First-principles data

| compound | symmetry | system | theory | result | expt. |
|---|---|---|---|---|---|
| Ti3HfCN3 | R3m | neutral Hf vacancy, under +4.5% of biaxial strain in the (0001) plane, 32-atom cell | vdW-DF-cx | D(E) averaged from about 0.4 eV below to about 0.4 eV above E_F 0.317 states/eV per atom | - |
| α-WB | I41/amd | (110) surface, 6.7 Å film | DFT (PBE) | average nearest-neighbour interatomic distance 2.017 Å; vertical distance between the film's topmost and bottommost nuclei 5.417 Å; separation of the closest pair of atoms 1.784 Å | - |
| trigonal TiMoN2 | P-3m1 | - | DFT (PBEsol) | unit cell dimension a 2.831 Å; lattice constant c 5.526 Å | - |
| monoclinic YAl5N6 | P2/m | - | DFT (r2SCAN) | average distance from Al to its 6 nearest neighbors 2.082 Å | - |
| CoCu3 | P4/mmm | (110) surface, 5.2 Å film | MEAM (force field) | surface formation energy 1.53 J/m^2 | - |
| trigonal VGaSb(0001) surface | P3112 | 9.3 Å thick film | PET-OMat-S (machine-learned potential) | surface formation energy 0.83 J/m^2 | - |
| HfTaC2 | R-3m | Cl substituting for C, 1 in 14 | DFT (PBE) | D(E) averaged from about 0.4 eV below to about 0.4 eV above E_F 0.253 states/eV per atom | - |
| graphite (C) | P63/mmc | oxygen substitutional (site 1 of 2), biaxial ε_∥ = +3% on (0001), doping level 1/48 | GFN1-xTB (tight binding) | computed HOMO-LUMO energy gap ΔE_HL 0.000 eV | - |
| Pb2O3 | Cmcm | (010) surface, 11.1 Å film | DFT (PBEsol) | ionization potential 5.27 eV | - |
| Fe2PtNi | Pmmm | (110) surface, 4.2 Å film | DFT (PBEsol) | net magnetization 1.69 μB per atom | - |
| orthorhombic GeS | Pnma | two-dimensional (2D) nanosheet, 5-layer stack | PBE+rVV10L | computed smallest valence-to-conduction band gap at the same k-point 1.301 eV | bulk GeS (Pnma): smallest direct gap 1.6 eV (single crystal, room-temperature absorption) |
| rutile TiO2 | P42/mnm | (100) surface, 7.0 Å film | SevenNet-l3i5 (machine-learned potential) | surface formation energy 0.74 J/m^2 | TiO2 (rutile, P42/mnm): mean surface energy 2.2 J/m² (calorimetry) |